| Compound | Symmetry | System | Functional | Result | experiment |
|---|---|---|---|---|---|
| rhombohedral Al2Sc3N5 | R-3m, no. 166 | neutral Sc vacancy (site 2 of 2), 40 atoms per supercell, pure elements as reference | DFT-PBEsol | E_f 9.23 eV | - |
| tetragonal PdCoFe2 | P4/mmm, no. 123 | (110) facet, film 3.9 angstroms in thickness | DFT-PBE | surface energy per unit area 1.92 J/m² | - |
| trigonal Zr2HfS6 | P-3m1, no. 164 | (0001) facet, film 8.7 angstroms in thickness | rVV10 | VBM depth below vacuum 5.62 eV | - |
| tetragonal ZrHfO4 | I41/a, no. 88 | (110) facet, film 5.4 angstroms in thickness | MACE-MPA-0 (machine-learned potential) | surface energy per unit area 1.50 J/m² | - |
| orthorhombic NiPdSi2 | Pmn21, no. 31 | - | DFT-PBEsol | density of states within about 0.4 eV of the Fermi energy 0.304 states/eV per atom | - |
| vacancy-ordered double perovskite Rb2TeCl6 | Fm-3m, no. 225 | (111) facet, film 18.3 angstroms in thickness | DFT-PBE | EA 3.55 eV | - |
| orthorhombic Nb3TaO8 | Cmmm, no. 65 | (100) facet, film 10.4 angstroms in thickness | DFT-PBEsol | surface energy per unit area 0.97 J/m² | - |
| cubic perovskite SnBaO3 | - | - | MACE-MPA-0 (machine-learned potential) | B_0 133 GPa | bulk modulus = 178 GPa (cubic perovskite, powder, high-pressure x-ray diffraction) |